Calculated properties

Calculations on K₄BeAsP in R3m with HSE06@PBE yield a computed lowest direct bandgap of 1.680 eV. Calculations on As₂SSe₂ in R3̄m (under 8 GPa) with HSE06+D3(BJ) yield a computed lowest direct bandgap of 0.196 eV. Experiment gives unstrained Cu2HgSnS4 (I-42m) a band gap of 0.9 eV (powder, diffuse reflectance). With HSE06 hybrid DFT, we obtain for stannite Cu₂HgSnS₄ (-3% (001) biaxial strain, out-of-plane dimension fixed) a computed lowest direct bandgap of 0.925 eV. With HSE06 hybrid DFT, we obtain for Cs₂BeSi in Cmcm a computed lowest direct bandgap of 1.204 eV and a hole effective mass (harmonic mean over directions) of 0.510 m_0. Calculations on Hf₃TiSe₈ in R3̄m with DFT-LDA (remark: doubtful: the gap is so narrow that the bands may be crossed or inverted) yield a computed lowest direct bandgap of 0.026 eV. Experimentally, N2 (Pa-3) has an optical gap of 8.5 eV (film, 6 K, VUV absorption). Calculations on N in P4₂/mnm with HSE06+D3 yield a computed lowest direct bandgap of 9.374 eV and a ΔE relative to P63/mmc of -6.58 meV/atom. Experimentally, Cu3N (Pm-3m) has a smallest direct gap of 2.15 eV (film, direct, activated reactive evaporation). Calculations on Cu₃N in Pm3̄m (+1.6% (110) biaxial strain, out-of-plane dimension fixed) with HSE06 hybrid DFT yield a computed lowest direct bandgap of 1.732 eV. With HSE06+D3(BJ), we obtain for Sb₄S₂Se₃Te in Pm a computed lowest direct bandgap of 0.534 eV and a median optical transition energy E_med of 2.491 eV. With r2SCAN meta-GGA, we obtain for Pb4Cu4TeSSe4 in P-1 (remark: doubtful: the gap is so narrow that the bands may be crossed or inverted) a computed lowest direct bandgap of 0.258 eV. With DSH, we obtain for PbAg₂C₂O₆ in P3̄ (at the lattice parameters of CaAg₂C₂O₆) a computed lowest direct bandgap of 5.377 eV. With r2SCANh, we obtain for Pb₄CdS₂Se₃ in R3m (under 4 GPa) a computed lowest direct bandgap of 0.907 eV. With HSE06+D3(BJ), we obtain for SO3 in P21/c (+1% uniaxial strain along [001]) a computed lowest direct bandgap of 7.614 eV.